How well do first-principles methods describe CsMn(SCN)3 (P21/c)?

Volume. Calculations give 21.51 Å³/atom with r2SCAN+rVV10 and 22.59 Å³/atom with DFT (r2SCAN). Measurements give 21.58 Å³/atom (2 K, diffraction), 21.58 Å³/atom (13 K, diffraction) and 21.58 Å³/atom (20 K, diffraction).